First-principles data

## W3P (Pm-3n, No. 223)
PBEsol results
theoretical band gap: 0.00 eV
experimental value: W3P (I-4): band gap 0 eV (a metal, no gap)

## NaGeSb (P63mc, No. 186), +2% biaxial strain in the (0001) plane, other dimensions held
HSEsol+SOC results
theoretical band gap: 0.21 eV

## Na2YKI5Br (P1), on the lattice of Na2YAgI5Br
revM06 results
theoretical band gap: 6.10 eV

## InP (P42/mnm)
HSE06 results
theoretical band gap: 1.53 eV
experimental value: InP (F-43m): band gap 1.34 eV (298 K)

## magnesium oxide (P3m1, No. 156), +1.2% shear strain between [1-100] and [11-20]
revPBE0 results
theoretical band gap: 6.03 eV
experimental value: unstrained MgO (phase not stated): band gap 7.8 eV (bulk value, approximate)

## CaSnN2 (I-42d)
RS-DDH results
theoretical band gap: 2.47 eV
experimental value: CaSnN2 (R-3m): band gap 2.3 eV (UV-vis diffuse reflectance)

## Ge3Si2 (R-3m, No. 166)
HSE06 results
theoretical band gap: 0.92 eV
experimental value: Si0.4Ge0.6 (alloy, amorphous): optical gap 1.41 eV (film, hydrogenated alloy)

## ZrTaSnTe6 (P3m1, No. 156)
r²SCAN results
theoretical band gap: 0.00 eV

## MoVN (P3m1, No. 156)
LDA results
theoretical band gap: 0.00 eV

## Zn4SnSb (P4/mmm, No. 123)
HSE06 results
theoretical band gap: 0.00 eV

## Lu4N3 (I4/mmm)
HSE06 results
theoretical band gap: 0.00 eV

## rock-salt SrO (Fm-3m), -1.6% biaxial strain in the (001) plane
HSE06 results
theoretical band gap: 4.71 eV
experimental value: unstrained SrO (rocksalt, Fm-3m): band gap 6.1 eV (powder, O K-edge XES and XAS)

## YGa2Cu3O6 (C2/m, No. 12)
HSE06 results
theoretical band gap: 2.67 eV

## ZrTi3N4O2 (Amm2, No. 38)
LDA results
theoretical band gap: 0.58 eV

## YSc3In2N6 (P3m1, No. 156)
GW (G0W0 from HSE06) results
theoretical band gap: 1.65 eV

## SrPdAg4 (P-6m2), -2% biaxial strain in the (10-10) plane
HSE06 results
theoretical band gap: 0.00 eV